Calculated properties

## Al3Ga2AsSb4 [R3m]
DFT (PBEsol) results
remark: without LO-TO splitting
highest zone-center phonon frequency: 331 cm⁻¹

## (0001) 1T-MnLi2O2 surface, t_film = 20.9 Å
rigid-ion Morse (force field) results
surface energy: 0.69 J/m²

## Na-Sn compound NaSn5 [P-421m], In substitutional on Na, 1 out of 4
DFT-LDA results
density of states within about 0.4 eV of the Fermi level: 0.259 states/eV per atom

## (11-20) Hg2STe surface [R3m], t_film = 8.8 Å
DFT-LDA results
ionization potential: 5.43 eV

## (0 0 1) scheelite-type VLuO4 surface, t_film = 5.5 Å
DFT (PBEsol) results
theoretical smallest direct gap: 2.932 eV
measured: bulk VLuO4 (I41/amd): band gap 3.87 eV (luminescence excitation spectra)

## Ti2ZnSi (titanium zinc silicide) [Pmmm], (1 1 0) surface, t_film = 4.5 Å
DFT (PBEsol) results
density of states within about 0.2 eV of the Fermi level: 1.166 states/eV per atom

## (1 1 1) L12 Pt3Pr surface, t_film = 4.7 Å
DFT (PBEsol) results
mean distance to the nearest neighbour: 2.785 Å
distance between the film's outermost nuclei: 2.944 Å
shortest distance between two atoms: 2.736 Å

## (11-20) CaGeSi surface [R3m], t_film = 9.8 Å
DFT (PBE) results
electron affinity: 3.13 eV